Relaxed structures from a DFT study of interstitial H in Sb2Se3 (Pnma)

They can include metastable forms and reference structures, such as a clean host or a free molecule. Learned potentials proposed many of the starting structures, and made any amorphous part.

A periodic cell (HSb24Se36, charge +1), relaxed in r2SCAN+rVV10 with forces of up to 0.11 eV/Å left:
61
Lattice="0 0 -11.609 0 -11.9659 0 -12.0115 0 0" pbc="T T T"
Sb -4.186 -8.935 -11.186
Sb -4.184 -4.942 -11.192
Sb -4.195 -0.954 -11.188
Se -10.453 -1.093 -10.953
Se -10.435 -9.064 -10.928
Se -10.231 -5.089 -10.681
Se -6.562 -8.955 -10.117
Se -6.553 -4.966 -10.125
Se -6.57 -0.973 -10.119
Sb -11.644 -11.055 -9.663
Sb -11.679 -2.986 -9.464
Se -3.386 -10.945 -9.374
Sb -11.633 -7.173 -9.382
Se -3.382 -6.953 -9.38
Se -3.395 -2.962 -9.377
Se -9.46 -11.04 -8.054
Se -9.423 -7.06 -7.969
Se -9.454 -3.072 -8.032
Sb -5.548 -10.918 -7.811
Sb -5.549 -6.937 -7.813
Sb -5.565 -2.936 -7.807
Se -0.55 -9.029 -7.306
Se -0.58 -5.044 -7.28
Se -0.577 -1.066 -7.34
Se -4.403 -8.92 -6.425
Se -4.419 -4.93 -6.434
Se -4.41 -0.951 -6.425
Sb -10.204 -1.042 -6.256
Sb -10.183 -9.115 -6.201
Sb -10.218 -5.059 -6.161
Sb -1.706 -7.069 -5.417
Sb -1.723 -2.982 -5.433
Se -7.497 -10.98 -5.204
Sb -1.742 -11.014 -5.219
Se -7.501 -6.997 -5.202
Se -7.514 -3.003 -5.208
Se -11.304 -11.045 -4.335
Se -11.349 -7.034 -4.311
Se -11.363 -3.037 -4.332
Sb -6.338 -8.986 -3.831
Sb -6.364 -4.994 -3.843
Sb -6.348 -1.011 -3.834
Se -2.562 -5.02 -3.659
Se -2.427 -9.015 -3.513
Se -2.445 -1.037 -3.52
Se -8.508 -0.981 -2.251
Se -8.499 -8.959 -2.25
Se -8.514 -4.972 -2.242
Sb -0.406 -4.978 -2.243
Sb -0.23 -8.962 -1.905
Sb -0.246 -1.021 -1.905
Se -5.313 -10.947 -1.52
Se -5.29 -6.959 -1.527
Se -5.301 -2.967 -1.524
Se -1.418 -6.956 -0.653
Se -1.454 -3.027 -0.664
Se -1.466 -10.971 -0.613
Sb -7.658 -6.962 -0.46
Sb -7.672 -2.956 -0.46
Sb -7.684 -10.943 -0.445
H -11.133 -5.343 -0.234

A periodic cell (HSb48Se72, charge -1), relaxed in r2SCAN+rVV10:
121
Lattice="0 11.9659 11.609 0 11.9659 -11.609 -12.0115 0 11.609" pbc="T T T"
Se -0.617 10.981 -7.281
Se -0.624 14.957 -7.275
Sb -1.752 12.871 -5.256
Sb -1.794 8.888 -5.193
Sb -6.362 10.958 -3.778
Se -2.531 14.929 -3.503
Se -2.487 7.002 -3.446
Se -2.517 10.939 -3.444
Se -8.528 10.962 -2.2
Sb -0.364 14.961 -1.93
Sb -0.367 18.938 -1.936
Sb -0.368 2.942 -1.808
Sb -0.364 10.935 -1.752
Se -5.374 12.961 -1.453
Se -5.383 16.963 -1.461
Se -5.354 8.978 -1.432
Se -1.538 4.967 -0.559
Se -1.552 13.016 -0.552
Se -1.555 16.957 -0.587
Se -1.558 20.939 -0.588
Sb -7.748 8.984 -0.384
Se -1.556 9.105 -0.414
Sb -7.746 12.951 -0.378
Sb -4.265 6.992 0.481
Sb -4.222 10.944 0.493
Sb -4.278 14.958 0.479
Sb -4.269 18.959 0.498
Se -10.478 10.958 0.669
Se -6.644 6.984 1.543
Se -6.643 10.973 1.55
Se -6.666 14.957 1.522
Sb -11.638 12.908 2.111
Se -3.484 4.998 2.317
Se -3.519 8.984 2.322
Se -3.482 12.983 2.302
Se -3.497 16.956 2.29
Se -3.497 20.947 2.302
Se -9.483 8.967 3.601
Se -9.459 12.975 3.612
Se -9.476 16.952 3.618
Sb -5.661 4.993 3.866
Sb -5.704 9.016 3.855
Sb -5.66 12.988 3.852
Sb -5.672 16.968 3.852
Sb -5.689 20.958 3.858
Se -0.627 14.948 4.309
Se -0.659 18.952 4.349
Se -0.664 6.969 4.362
Se -0.663 10.99 4.353
Se -4.476 3.007 5.239
Se -4.505 7.009 5.226
Se -4.5 10.99 5.223
Se -4.481 14.976 5.215
Se -4.508 18.961 5.199
Se -4.476 22.941 5.225
Sb -10.288 10.894 5.45
Sb -10.269 14.897 5.442
Sb -10.28 18.978 5.383
Sb -10.317 6.989 5.456
Sb -1.748 4.982 6.309
Sb -1.764 9 6.298
Sb -1.74 13.036 6.305
Sb -1.848 17.059 6.422
Se -7.544 0.989 6.487
Se -7.55 4.988 6.494
Se -7.557 8.99 6.492
Se -7.551 12.976 6.484
Se -7.541 16.959 6.478
Se -7.538 20.931 6.472
Se -11.397 4.987 7.277
Se -11.349 8.983 7.302
Se -11.359 12.959 7.328
Se -11.387 16.951 7.357
Sb -6.32 6.982 7.773
Sb -6.368 10.978 7.843
Sb -6.353 14.962 7.821
Sb -6.322 18.941 7.825
Sb -6.36 2.979 7.857
Se -2.539 6.986 8.095
Se -2.542 10.992 8.09
Se -2.535 14.984 8.147
Se -8.541 2.986 9.408
Se -8.48 7.033 9.409
Se -8.535 10.993 9.416
Se -8.526 14.974 9.401
Se -8.507 18.957 9.401
Sb -0.376 10.957 9.669
Sb -11.648 6.514 10.038
H -10.646 5.076 10.202
Se -5.359 9.003 10.17
Se -5.366 12.987 10.174
Se -5.36 16.966 10.172
Se -1.584 12.913 11.05
Sb -7.773 4.981 11.183
Sb -7.737 9.012 11.233
Sb -7.755 12.986 11.212
Sb -7.755 16.971 11.206
Sb -4.265 10.976 12.107
Sb -4.268 14.96 12.124
Se -10.51 2.975 12.316
Se -10.476 10.987 12.306
Se -10.479 14.973 12.286
Se -10.48 18.953 12.271
Se -10.449 6.997 12.44
Se -6.654 6.99 13.151
Se -6.651 10.996 13.15
Se -6.648 14.973 13.164
Sb -11.806 9.068 13.575
Sb -11.667 13.027 13.694
Sb -11.642 16.974 13.675
Sb -11.65 20.942 13.674
Sb -11.69 4.886 13.798
Se -3.484 12.975 13.927
Se -9.533 8.981 15.194
Se -9.467 12.956 15.2
Se -9.478 16.953 15.212
Sb -5.653 12.978 15.499
Sb -10.277 10.974 16.986
Sb -10.283 14.979 17.007
Se -11.392 8.984 18.947
Se -11.376 12.981 18.953

A periodic cell (HSb48Se72, charge -1), relaxed in r2SCAN+rVV10:
121
Lattice="0 11.9659 11.609 0 11.9659 -11.609 -12.0115 0 11.609" pbc="T T T"
Se -0.646 14.945 -7.361
Se -0.625 10.973 -7.284
Sb -1.703 8.978 -5.466
Sb -1.736 12.944 -5.415
Sb -6.353 10.966 -3.883
Se -2.542 6.994 -3.611
Se -2.544 10.978 -3.614
Se -2.552 14.977 -3.607
Se -8.53 10.963 -2.334
Sb -0.376 3.057 -2.13
Sb -0.369 6.99 -2.086
Sb -0.375 10.957 -2.084
Sb -0.353 14.903 -2.102
Sb -0.215 18.86 -1.991
Se -5.37 8.975 -1.562
Se -5.369 12.954 -1.573
Se -5.367 16.932 -1.557
Se -1.566 20.932 -0.852
Se -1.539 5.002 -0.685
Se -1.537 8.978 -0.678
Se -1.538 12.96 -0.692
Se -1.542 16.945 -0.712
Sb -7.749 8.968 -0.501
Sb -7.748 12.968 -0.529
Sb -4.27 6.975 0.365
Sb -4.26 10.953 0.384
Sb -4.263 14.941 0.378
Sb -4.28 18.916 0.359
Se -10.476 10.993 0.537
Se -6.663 6.983 1.415
Se -6.655 10.959 1.418
Se -6.652 14.94 1.419
H -1.358 22.843 1.396
Sb -0.36 21.404 1.544
Sb -11.665 13.016 1.771
Se -3.49 5 2.183
Se -3.51 8.969 2.191
Se -3.492 12.952 2.189
Se -3.484 16.934 2.175
Se -3.534 20.894 2.182
Se -9.537 8.963 3.433
Se -9.49 12.94 3.442
Se -9.479 16.933 3.498
Sb -5.658 5.002 3.759
Sb -5.694 8.984 3.767
Sb -5.664 12.963 3.769
Sb -5.649 16.948 3.751
Sb -5.695 20.946 3.815
Se -0.625 6.978 4.249
Se -0.63 10.977 4.234
Se -0.661 14.973 4.268
Se -0.672 18.951 4.296
Se -4.473 3.008 5.106
Se -4.481 6.995 5.119
Se -4.476 10.966 5.115
Se -4.466 14.948 5.109
Se -4.461 18.936 5.099
Se -4.467 22.938 5.099
Sb -10.227 7.08 5.18
Sb -10.17 10.879 5.169
Sb -10.278 14.89 5.275
Sb -10.255 18.923 5.292
Sb -1.734 17.038 6.148
Sb -1.74 4.984 6.215
Sb -1.736 8.948 6.204
Sb -1.75 13.032 6.15
Se -7.539 0.988 6.355
Se -7.543 4.987 6.367
Se -7.511 8.966 6.393
Se -7.534 12.951 6.378
Se -7.518 16.934 6.37
Se -7.511 20.917 6.365
Se -11.354 16.937 7.236
Se -11.404 4.982 7.268
Se -11.363 8.978 7.253
Se -11.394 12.982 7.285
Sb -6.367 2.985 7.704
Sb -6.332 6.969 7.735
Sb -6.345 10.957 7.739
Sb -6.356 14.938 7.743
Sb -6.313 18.908 7.734
Se -2.487 6.982 8.005
Se -2.54 10.972 7.973
Se -2.56 14.949 7.984
Se -8.535 2.987 9.276
Se -8.521 6.98 9.293
Se -8.519 10.97 9.303
Se -8.535 14.943 9.291
Se -8.497 18.942 9.268
Sb -0.32 11.074 9.39
Se -5.371 16.953 10.043
Se -5.363 8.97 10.051
Se -5.35 12.969 10.07
Se -1.501 12.982 10.882
Sb -7.753 4.985 11.097
Sb -7.746 8.968 11.096
Sb -7.738 12.968 11.112
Sb -7.793 16.982 11.098
Sb -4.241 10.977 12.016
Sb -4.269 14.977 11.968
Se -10.459 18.824 12.003
Se -10.465 14.918 12.147
Se -10.434 3.046 12.151
Se -10.461 6.987 12.181
Se -10.462 10.976 12.18
Se -6.658 6.957 13.033
Se -6.64 14.965 13.044
Se -6.631 10.963 13.053
Sb -11.655 16.999 13.343
Sb -11.65 5.002 13.526
Sb -11.652 8.991 13.527
Sb -11.654 12.971 13.522
Se -3.476 12.973 13.791
Se -9.502 16.995 15.04
Se -9.478 8.975 15.104
Se -9.485 13.002 15.095
Sb -5.656 12.984 15.346
Sb -10.266 15.061 16.847
Sb -10.266 10.979 16.887
Se -11.353 8.993 18.837
Se -11.394 12.97 18.868

A periodic cell (HSb24Se36, charge -1), relaxed in r2SCAN+rVV10:
61
Lattice="0 0 -11.609 0 -11.9659 0 -12.0115 0 0" pbc="T T T"
Se -10.247 -8.339 -11.494
Sb -4.248 -8.882 -11.226
Sb -4.257 -4.938 -11.219
Sb -4.211 -0.93 -11.166
Se -10.468 -4.913 -10.989
Se -10.422 -1.137 -11.013
H -10.998 -10.018 -10.46
Se -6.619 -0.964 -10.154
Se -6.628 -8.93 -10.146
Se -6.623 -4.939 -10.12
Sb -11.634 -6.953 -9.829
Sb -11.886 -11.328 -9.732
Sb -11.67 -3.025 -9.652
Se -3.495 -10.922 -9.37
Se -3.47 -6.935 -9.386
Se -3.451 -2.941 -9.37
Se -9.517 -7.027 -8.073
Se -9.633 -11.113 -8.044
Se -9.537 -3.03 -8.015
Sb -5.672 -10.909 -7.831
Sb -5.65 -6.909 -7.827
Sb -5.627 -2.943 -7.82
Se -0.701 -9.03 -7.293
Se -0.691 -4.993 -7.228
Se -0.696 -1.108 -7.083
Se -4.46 -8.913 -6.495
Se -4.458 -4.927 -6.454
Se -4.474 -0.922 -6.449
Sb -10.309 -9.083 -6.331
Sb -10.297 -5.093 -6.276
Sb -10.277 -1.055 -6.178
Sb -1.756 -10.967 -5.331
Sb -1.756 -7.038 -5.344
Sb -1.768 -3.007 -5.317
Se -7.519 -10.965 -5.201
Se -7.504 -7.008 -5.203
Se -7.529 -3.004 -5.209
Se -11.365 -10.99 -4.298
Se -11.377 -7.021 -4.307
Se -11.425 -3.08 -4.185
Sb -6.243 -8.981 -3.893
Sb -6.348 -1.006 -3.885
Sb -6.356 -5.004 -3.839
Se -2.531 -9 -3.526
Se -2.557 -5.068 -3.514
Se -2.544 -0.979 -3.497
Se -8.429 -8.953 -2.345
Se -8.552 -4.961 -2.31
Se -8.523 -0.973 -2.283
Sb -0.376 -4.977 -2.05
Sb -0.276 -8.892 -1.982
Sb -0.341 -1.011 -2.032
Se -5.233 -6.932 -1.594
Se -5.332 -10.944 -1.523
Se -5.339 -2.969 -1.541
Se -1.451 -10.955 -0.578
Se -1.555 -7.004 -0.608
Se -1.52 -2.986 -0.635
Sb -7.719 -10.941 -0.499
Sb -7.715 -6.986 -0.544
Sb -7.712 -2.978 -0.487

A periodic cell (HSb24Se36, charge +1), relaxed in HSE06 with forces of up to 0.16 eV/Å left:
61
Lattice="0 0 -11.609 0 -11.9659 0 -12.0115 0 0" pbc="T T T"
Sb -4.252 -8.934 -11.23
Sb -4.257 -1.011 -11.226
Se -10.469 -9.005 -10.983
Se -10.474 -5.024 -10.965
Sb -4.211 -4.969 -11.038
Se -10.473 -1.043 -10.98
Se -6.593 -8.963 -10.141
Se -6.632 -4.999 -10.145
Se -6.596 -1.007 -10.133
Sb -11.603 -11.002 -9.629
Sb -11.633 -7.018 -9.634
Sb -11.636 -3.022 -9.634
Se -3.414 -10.963 -9.457
Se -3.491 -6.973 -9.354
Se -3.496 -2.986 -9.346
Se -9.506 -10.982 -8.038
Sb -5.545 -10.922 -7.996
Se -9.523 -6.995 -8.026
Se -9.523 -3.006 -8.027
Sb -5.626 -6.957 -7.736
Sb -5.639 -2.945 -7.736
Se -0.651 -8.978 -7.298
Se -0.637 -4.983 -7.29
Se -0.65 -0.988 -7.301
Se -4.499 -8.974 -6.466
Se -4.472 -4.948 -6.42
Se -4.545 -0.92 -6.443
Sb -10.31 -8.965 -6.281
Sb -10.308 -1.04 -6.281
Sb -10.308 -5.002 -6.227
Sb -1.743 -10.945 -5.372
Sb -1.737 -6.948 -5.385
Sb -1.74 -2.977 -5.386
Se -7.483 -11.031 -5.089
Se -7.511 -7.017 -5.137
Se -7.52 -3.036 -5.132
Se -11.417 -10.969 -4.304
Se -11.393 -6.983 -4.346
Se -11.395 -2.994 -4.349
H -8.695 -10.939 -4.24
Sb -6.386 -5.022 -3.826
Sb -6.325 -8.878 -3.64
Se -2.511 -8.948 -3.595
Se -2.498 -4.97 -3.593
Sb -6.344 -1.167 -3.631
Se -2.51 -0.994 -3.595
Se -8.512 -8.987 -2.2
Se -8.515 -4.997 -2.218
Se -8.519 -1.015 -2.181
Sb -0.391 -8.942 -2.016
Sb -0.391 -4.954 -2.004
Sb -0.391 -0.964 -2.019
Se -5.374 -10.974 -1.466
Se -5.401 -7 -1.521
Se -5.401 -2.997 -1.498
Se -1.526 -10.934 -0.664
Se -1.53 -6.941 -0.644
Se -1.53 -2.961 -0.645
Sb -7.721 -10.986 -0.373
Sb -7.747 -6.958 -0.421
Sb -7.746 -3.054 -0.403

A periodic cell (HSb24Se36, charge -1), relaxed in HSE06 with forces of up to 0.13 eV/Å left:
61
Lattice="0 0 -11.609 0 -11.9659 0 -12.0115 0 0" pbc="T T T"
Sb -4.294 -4.926 -11.152
Sb -4.284 -0.961 -11.152
Sb -4.241 -8.925 -11.08
Se -10.443 -4.876 -11.105
Se -10.508 -9.017 -10.959
Se -10.425 -1.025 -11.01
H -1.4 -8.866 -10.186
Se -6.623 -8.96 -10.087
Se -6.659 -4.968 -10.104
Se -6.624 -0.983 -10.078
Sb -0.393 -7.467 -9.974
Sb -11.622 -3.045 -9.804
Sb -11.632 -11.036 -9.728
Se -3.484 -2.97 -9.357
Se -3.487 -10.943 -9.337
Se -3.567 -6.916 -9.325
Se -9.517 -10.993 -8.077
Se -9.538 -6.962 -8.065
Se -9.529 -3.005 -8.063
Sb -5.628 -10.929 -7.772
Sb -5.604 -2.945 -7.765
Sb -5.705 -6.935 -7.657
Se -0.607 -8.988 -7.248
Se -0.634 -4.958 -7.216
Se -0.649 -0.975 -7.228
Sb -10.197 -8.883 -6.382
Se -4.477 -8.92 -6.415
Se -4.461 -4.937 -6.409
Se -4.465 -0.944 -6.431
Sb -10.218 -5.085 -6.334
Sb -10.267 -1.062 -6.315
Sb -1.726 -10.989 -5.37
Sb -1.671 -6.914 -5.373
Sb -1.684 -3.038 -5.376
Se -7.526 -10.991 -5.128
Se -7.471 -6.992 -5.1
Se -7.506 -3.018 -5.119
Se -11.331 -6.991 -4.33
Se -11.376 -2.945 -4.286
Se -11.436 -10.959 -4.22
Sb -6.38 -9.017 -3.756
Sb -6.393 -1.016 -3.761
Sb -6.325 -4.982 -3.738
Se -2.507 -8.943 -3.582
Se -2.531 -0.981 -3.571
Se -2.425 -4.982 -3.543
Sb -0.337 -9.052 -2.168
Se -8.516 -8.978 -2.187
Se -8.486 -5.004 -2.21
Se -8.521 -0.992 -2.203
Sb -0.375 -0.963 -2.105
Sb -0.238 -4.873 -1.928
Se -5.367 -10.962 -1.434
Se -5.38 -6.973 -1.439
Se -5.388 -2.966 -1.446
Se -1.546 -6.912 -0.751
Se -1.483 -10.939 -0.662
Se -1.532 -2.96 -0.649
Sb -7.723 -11.025 -0.4
Sb -7.726 -7.015 -0.38
Sb -7.782 -3.082 -0.4

A periodic cell (HSb24Se36, charge +1), relaxed in DD-RSH-CAM with forces of up to 0.21 eV/Å left:
61
Lattice="0 0 -11.609 0 -11.9659 0 -12.0115 0 0" pbc="T T T"
Sb -4.244 -8.932 -11.233
Sb -4.249 -1.014 -11.227
Se -10.469 -9.007 -10.992
Se -10.474 -5.027 -10.974
Sb -4.205 -4.971 -11.041
Se -10.473 -1.046 -10.989
Se -6.593 -8.962 -10.133
Se -6.634 -5 -10.136
Se -6.596 -1.007 -10.124
Sb -11.613 -11.004 -9.633
Sb -11.645 -7.019 -9.639
Sb -11.648 -3.024 -9.638
Se -3.408 -10.962 -9.453
Se -3.487 -6.975 -9.345
Se -3.492 -2.985 -9.338
Se -9.503 -10.982 -8.042
Sb -5.548 -10.921 -7.999
Se -9.519 -6.994 -8.033
Se -9.52 -3.007 -8.035
Sb -5.635 -6.957 -7.727
Sb -5.649 -2.943 -7.727
Se -0.655 -8.978 -7.305
Se -0.64 -4.982 -7.295
Se -0.653 -0.987 -7.308
Se -4.497 -8.975 -6.457
Se -4.471 -4.947 -6.41
Se -4.547 -0.915 -6.432
Sb -10.306 -8.963 -6.28
Sb -10.303 -1.041 -6.281
Sb -10.301 -5.002 -6.227
Sb -1.747 -10.945 -5.371
Sb -1.742 -6.948 -5.385
Sb -1.745 -2.977 -5.386
Se -7.487 -11.036 -5.092
Se -7.516 -7.019 -5.147
Se -7.523 -3.036 -5.141
Se -11.41 -10.97 -4.298
Se -11.389 -6.984 -4.339
Se -11.391 -2.994 -4.342
H -8.696 -10.934 -4.235
Sb -6.379 -5.024 -3.834
Sb -6.317 -8.883 -3.648
Se -2.515 -8.948 -3.587
Se -2.5 -4.97 -3.586
Sb -6.336 -1.165 -3.637
Se -2.514 -0.993 -3.588
Se -8.516 -8.989 -2.21
Se -8.519 -4.997 -2.224
Se -8.524 -1.013 -2.189
Sb -0.38 -8.941 -2.012
Sb -0.379 -4.953 -2.001
Sb -0.38 -0.963 -2.016
Se -5.375 -10.975 -1.474
Se -5.397 -6.996 -1.528
Se -5.398 -3.002 -1.503
Se -1.526 -10.932 -0.657
Se -1.529 -6.938 -0.636
Se -1.53 -2.959 -0.638
Sb -7.729 -10.985 -0.371
Sb -7.753 -6.959 -0.422
Sb -7.752 -3.051 -0.402

A periodic cell (HSb24Se36, charge -1), relaxed in DD-RSH-CAM with forces of up to 0.14 eV/Å left:
61
Lattice="0 0 -11.609 0 -11.9659 0 -12.0115 0 0" pbc="T T T"
Sb -4.286 -4.928 -11.151
Sb -4.234 -8.927 -11.08
Se -10.447 -4.887 -11.106
Sb -4.276 -0.961 -11.148
Se -10.505 -9.011 -10.969
Se -10.428 -1.028 -11.016
H -1.396 -8.867 -10.184
Se -6.625 -8.962 -10.082
Se -6.661 -4.968 -10.098
Se -6.628 -0.984 -10.073
Sb -0.398 -7.46 -9.967
Sb -11.635 -3.049 -9.803
Sb -11.644 -11.029 -9.737
Se -3.479 -10.945 -9.33
Se -3.558 -6.916 -9.319
Se -3.477 -2.971 -9.35
Se -9.51 -10.991 -8.085
Se -9.536 -6.963 -8.068
Se -9.52 -3.009 -8.069
Sb -5.638 -10.93 -7.77
Sb -5.613 -2.945 -7.761
Sb -5.718 -6.935 -7.651
Se -0.611 -8.987 -7.248
Se -0.636 -4.958 -7.218
Se -0.653 -0.974 -7.234
Sb -10.192 -8.89 -6.377
Se -4.48 -8.919 -6.404
Se -4.461 -4.936 -6.399
Se -4.466 -0.942 -6.421
Sb -10.213 -5.079 -6.331
Sb -10.262 -1.058 -6.318
Sb -1.73 -10.987 -5.369
Sb -1.677 -6.915 -5.373
Sb -1.69 -3.034 -5.377
Se -7.527 -10.993 -5.137
Se -7.473 -6.994 -5.11
Se -7.505 -3.021 -5.127
Se -11.326 -6.993 -4.327
Se -11.37 -2.945 -4.287
Se -11.425 -10.961 -4.221
Sb -6.373 -9.017 -3.758
Sb -6.387 -1.018 -3.764
Sb -6.316 -4.984 -3.738
Se -2.51 -8.943 -3.579
Se -2.536 -0.984 -3.566
Se -2.433 -4.98 -3.542
Se -8.524 -8.978 -2.192
Sb -0.326 -9.042 -2.168
Se -8.491 -5.005 -2.215
Se -8.528 -0.992 -2.209
Sb -0.364 -0.964 -2.109
Sb -0.229 -4.878 -1.933
Se -5.387 -2.966 -1.452
Se -5.365 -10.961 -1.439
Se -5.375 -6.974 -1.444
Se -1.554 -6.91 -0.756
Se -1.478 -10.936 -0.658
Se -1.528 -2.962 -0.642
Sb -7.729 -11.022 -0.398
Sb -7.731 -7.014 -0.381
Sb -7.79 -3.079 -0.4
